First-principles data

[SCAN+rVV10] TeAs2 (P-3m1, trigonal), at p = 1.5 GPa: V/N = 23.3 Å³ per atom
[GGA-PBEsol] CuSiO3 (R3c, rhombohedral): V/N = 8.4 Å³ per atom [experimental value: CuSiO3 (R-3): volume 15.50 Å³/atom (diffraction)]
[HSE] γ-MnS (P63mc, hexagonal), up-up-down-down spin configuration: net spin moment = 0.00 μ_B/atom
[PET-OMat-S (machine-learned potential)] Pt3Cu3Al2 (Pmmm, orthorhombic) (remark: without LO-TO splitting): highest Γ-point phonon frequency = 317 cm⁻¹
[GGA-PBEsol] YMn2P2 (I4/mmm, tetragonal): mass per unit volume = 6.220 g cm⁻³, average distance from each atom to its closest neighbor = 2.369 Å, unit-cell parameter a = 3.828 Å, c-axis length = 9.500 Å, average P-site bond length (5 nearest neighbors) = 2.276 Å
[r²SCAN] Mn3Co4Pt3 (P3m1) (remark: doubtful): net spin moment = 1.78 μ_B/atom
[SCAN+rVV10] Nb2MoRu (P4/mmm, tetragonal), in the unit cell of Nb2MoCo: D(E) averaged from about 0.2 eV below to about 0.2 eV above EF = 0.413 states/eV per atom
[HSE] Cs2TaSBr5 (I4mm): E_f = -1.53 eV per atom
[r²SCAN] Ti6MnCo (I4/mmm, tetragonal), at p = 1.5 GPa: unit-cell parameter a = 4.201 Å, c-axis length = 13.48 Å, mass per unit volume = 5.599 g cm⁻³, average distance from each atom to its closest neighbor = 2.622 Å, shortest Mn–neighbor distance in the first coordination shell = 2.558 Å, longest Mn–neighbour distance in the first coordination sphere = 2.558 Å
[GGA-PBEsol] HgAl2O4 (P-42m, tetragonal) (remark: doubtful): harmonic average of the effective mass of holes over crystal directions = 3.698 m_0
[r2SCAN+rVV10] Co8Pt (I4/mmm, tetragonal): V/N = 11.3 Å³ per atom
[r²SCAN] Mg2CuGaSe4 (I-4, tetragonal), at p = 6 GPa: electron band mass = 0.19 m_0